intermetallic CaCu$_{4}$Sn [F$\bar{4}$3m, #216] by r²SCAN → formation energy -0.20 eV/atom
La$_{2}$CoCuI (lanthanum cobalt copper iodide) [P$\bar{6}$m2, #187] by r²SCAN → largest atomic moment 1.49 μB, magnetisation 0.00 T, size of the spin polarisation at Fermi level 0.0 %, lead of parallel spins over the best other order -12 meV per magnetic atom
NaHF$_{2}$ [Fdd2, #43] by PBE → density 1.75 g/cm³, energy above competing phases 33 meV/atom, cohesive energy 3.63 eV/atom; vs experiment: NaHF2 (R-3m): density 2.14 g/cm³
Li$_{2}$MnTeO$_{6}$ [R$\bar{3}$, #148] by r²SCAN → calculated band gap 2.88 eV
Lu$_{3}$InSe$_{6}$ (lutetium indium selenide) [C2/m, #12] by r2SCAN+rVV10 → density 7.69 g/cm³, cohesive energy 4.95 eV/atom
Rb$_{2}$SbBrCl$_{4}$ [I4mm, #107] by r2SCAN+rVV10 → volume 32.2 Å³/atom
ordered Sn$_{1.8}$Si$_{3.2}$O$_{6}$S$_{4}$ [C2, #5] by r2SCAN+rVV10 → net magnetic moment 0.00 μB/atom
BaB$_{2}$O$_{4}$ [P2$_{1}$2$_{1}$2$_{1}$, #19] by r²SCAN → formation energy -2.87 eV/atom
V$_{2}$TeO$_{6}$ [C2/c, #15] by r2SCAN+rVV10 → calculated least direct gap 0.62 eV
ScAlCO [R-3m] by r²SCAN → formation energy -1.76 eV/atom
MgFe$_{2}$SnS$_{6}$ (magnesium iron tin sulfide) [P$\bar{3}$m1, #164] by HSE06 → calculated band gap 1.36 eV
KSbF$_{6}$ [Fm$\bar{3}$m, #225] by PBE → net magnetic moment 0.00 μB/atom
Rb$_{2}$CuInCl$_{6}$ (rubidium copper indium chloride) [Fm$\bar{3}$m, #225] by HSE06 → calculated least direct gap 1.23 eV
NaTl$_{2}$SbTe$_{4}$ [I$\bar{4}$2m, #121] by r2SCAN+rVV10 → volume 33.5 Å³/atom
Pb$_{2}$OF$_{2}$ [P$\bar{3}$m1, #164] by r²SCAN → volume 17.4 Å³/atom; vs experiment: Pb2OF2 (P42/nmc): volume 19.02 Å³/atom (diffraction)
Ba$_{2}$AsCl [R$\bar{3}$m, #166] by r2SCAN+rVV10 → density 4.45 g/cm³, energy above competing phases -17 meV/atom, cohesive energy 4.24 eV/atom
Rb$_{2}$ZrF$_{6}$ (rubidium zirconium fluoride) [P$\bar{3}$m1, #164] by HSE06 → calculated band gap 9.14 eV
Os$_{3}$C$_{4}$O$_{4}$Br$_{8}$ [P$\bar{1}$, #2] by r2SCAN+rVV10 → formation energy -0.57 eV/atom
BeSbF$_{5}$ [C2/m, #12] by r2SCAN+rVV10 → density 3.31 g/cm³, energy above competing phases 81 meV/atom, cohesive energy 4.45 eV/atom
Al$_{2}$AsTe [R$\bar{3}$m, #166] by r²SCAN → calculated band gap 1.22 eV
Ba$_{2}$TbSbO$_{6}$ [Fm$\bar{3}$m, #225] by HSE06 → formation energy -2.74 eV/atom
Mg$_{2}$Ni$_{3}$GaO$_{8}$ (magnesium nickel gallium oxide) [R3m, #160], pH: 14 by a Pourbaix diagram (r2SCAN, with tabulated energies of ions and oxides) → driving force to decompose in water at pH 14 and 1.6 V 0.09 eV per atom, share of its atoms other than O and H that dissolve or leave as gas at pH 14 and 1.6 V 17 %, volume of the solids with oxygen that it turns into at pH 14 and 1.6 V, over its own 1.3
intermetallic MnIrGa [P6$_{3}$/mmc, #194] by r²SCAN → largest atomic moment 3.80 μB, magnetisation 0.00 T, size of the spin polarisation at Fermi level 0.0 %, lead of parallel spins over the best other order -36 meV per magnetic atom
Ni$_{4}$Be$_{2}$BiTe (nickel beryllium bismuth telluride) [P4/nmm, #129] by r2SCAN+rVV10 → formation energy -0.22 eV/atom